We ran r²SCAN on LuSnSbO6 (space group No. 149) and found that its theoretical band gap is 3.60 eV.
We ran r2SCAN+rVV10 on La4Ir2Br (space group No. 166) and found that its volume is 31.6 Å³/atom.
We ran r²SCAN on HfZr2Ir (space group No. 121) and found that its bulk modulus is 131 GPa.
We ran r²SCAN on Zr5Te4 (space group No. 87) and found that its volume is 25.4 Å³/atom. Experiment gives it a volume of 24.74 Å³/atom (293 K, diffraction).
When La2Hf2O7 (space group P21) is calculated with HSE, the energy of formation is -3.64 eV/atom.
We ran r²SCAN on the (02-21) Ag24OS7F8 surface (space group No. 146) (remark: perhaps lowered by a distortion) and found that its surface energy is 0.40 J/m2.
We ran G0W0 with spin-orbit coupling on zinc-blende GeSi (space group F-43m) and found that its theoretical band gap is 1.19 eV. Experiment gives Si0.5Ge0.5 (alloy, amorphous) an optical gap of 1.43 eV (film, hydrogenated a-Si,Ge:H, about 50 at.% Ge, magnetron sputtered, Tauc plot).
When the (1 1 0) MgMo2O4 surface (space group No. 227) (against: GaAs) is calculated with r2SCAN+U+rVV10 (remark: from the mean of two faces 0.9 eV apart; about 0.6 eV less on a face of like energy), the barrier for electrons from GaAs without a hybrid is 2.58 eV.